Q: What does TASK give for Mn2PbBr6 (C2/m, monoclinic)?
A: The net moment is 1.11 μB per atom.

Task: estimate the DFT (r2SCAN) result for Y2Mg (Cmcm, orthorhombic).
Answer: volume 29.5 Å³ per atom

Q: What does DFT (r2SCAN) give for a substitutional Ga impurity at the Si site in SnMgSi2O7 (C2, monoclinic) (site fraction 1/6)?
A: The substitution energy is 5.75 eV.

Task: estimate the DD-RSH-CAM result for RaLi2GeSe4 (I-42m, tetragonal).
Answer: calculated widest gap near the Fermi level 2.909 eV and calculated gap between filled and empty levels 2.909 eV

Q: What does SevenNet-0 (machine-learned potential) give for HfZnO3 (R-3, rhombohedral)?
A: The bulk modulus is 155 GPa.

Q: What does DFT (LDA) give for RuTi2B2 (P4/mbm, tetragonal)?
A: The density of states within about 0.4 eV of the Fermi level is 0.275 states/eV per atom.

Q: What does DFT (r2SCAN) give for a slab model of the (001) surface of CrW (thickness ≈ 12 Å, V substituted for the outermost W) (remark: doubtful)?
A: The density of states within about 0.2 eV of the Fermi level is 0.571 states/eV per atom, the spin polarisation near the Fermi level is 58.47 % and the largest spin moment on one atom is 2.343 μB.

Q: What does HSE12s+SOC give for a slab model of the (100) surface of Sn2InPdBa (roughly 10 angstroms thick, using the ordered phase's crystallographic axes, outermost indium atoms replaced by gallium)?
A: The work function is 3.66 eV.

Q: What does PBEsol+D3(BJ) give for the neutral As vacancy (site 4 of 5) in As5Te7I (P1, triclinic) (supercell of 26 atoms)?
A: The calculated gap between filled and empty levels is 0.000 eV.

Task: estimate the DFT (r2SCAN) result for a neutral Ag-on-Se antisite in Pd2AgSe4 (Fd-3m) (56-atom cell, from the pure elements).
Answer: defect formation energy 1.11 eV

Task: estimate the DFT-PBEsol result for Sn4Pt3 (R-3m, rhombohedral).
Answer: elastic constant C33 231.6 GPa, elastic constant C44 38.88 GPa and Poisson's ratio (Hill average) 0.360

Q: What does hybrid DFT (HSE06) give for a neutral Ti vacancy (15-fold site) in Ti5CuSb2 (C2/c) (32-atom cell)?
A: The density of states within about 0.4 eV of the Fermi level is 0.738 states/eV per atom.

Task: estimate the DFT-PBEsol result for TiNb5C6 (C2/m, monoclinic).
Answer: energy of formation -0.70 eV per atom

Task: estimate the hybrid DFT (HSE06) result for the MoNb2Zr(110) surface (P4/mmm, tetragonal) (9.1-Å-thick slab).
Answer: calculated band gap 0.00 eV

Q: What does MS-B86bl give for a substitutional Sn impurity at the In site in InSc2Se (R-3m, rhombohedral) (site fraction 1/7)?
A: The density of states within about 0.4 eV of the Fermi level is 0.449 states/eV per atom.

Task: estimate the SG4 result for Lu substituting for Y (12-fold site) in Y4O (Pm-3m) (1 in 32) (remark: doubtful: it includes the strain energy of another functional's geometry).
Answer: substitution energy -0.05 eV

Task: estimate the DFT (r2SCAN) result for the neutral As vacancy (site 1 of 4) in ordered In0.5Ga0.5As (R3, rhombohedral) (supercell of 32 atoms).
Answer: largest spin moment on one atom 0.072 μB

Q: What does DFT (LDA) give for the ordered NaCl0.8Br0.2(110) surface (C2/m, monoclinic) (7.6-Å-thick slab) (remark: doubtful: it includes the strain energy of another functional's geometry)?
A: The surface energy is 0.44 J/m².

Task: estimate the DFT-PBEsol result for In4Pd (P4/nbm, tetragonal).
Answer: lattice constant a 6.281 Å, lattice constant c 5.796 Å, density 8.217 g/cm³, mean distance to the nearest neighbour 2.761 Å and shortest distance between two atoms 2.761 Å

Task: estimate the DFT (r2SCAN) result for the neutral Fe vacancy (next to 4 Fe, 7 Ni and 1 Pt) in Ni5PtFe6 (Cmmm, orthorhombic) (36-site supercell, all Δμ = 0 relative to the elemental phases).
Answer: defect formation energy 1.84 eV

Q: What does HISS give for the Al4Cu2Co(010) surface (Cm, monoclinic) (4.1-Å-thick slab) (remark: doubtful: it includes the strain energy of another functional's geometry)?
A: The surface energy is 1.25 J/m².

Task: estimate the DFT (LDA) result for the neutral Sn vacancy (site 5 of 5) in ordered Sn0.3125Ge0.5625Si0.125 (Cm, monoclinic) (supercell of 48 atoms).
Answer: density of states within about 0.4 eV of the Fermi level 0.177 states/eV per atom

Q: What does DFT (r2SCAN) give for D023 Al3Zr (I4/mmm, tetragonal)?
A: The energy of formation is -0.53 eV per atom.
Measurements on Al3Zr (I4/mmm) find a formation enthalpy of -206.4 kJ/mol (D023 tetragonal (tI16), 298 K, solution calorimetry in liquid Al).

Task: estimate the DFT-PBEsol result for LaTaN2O (Pmc21).
Answer: elastic Debye temperature 463.1 K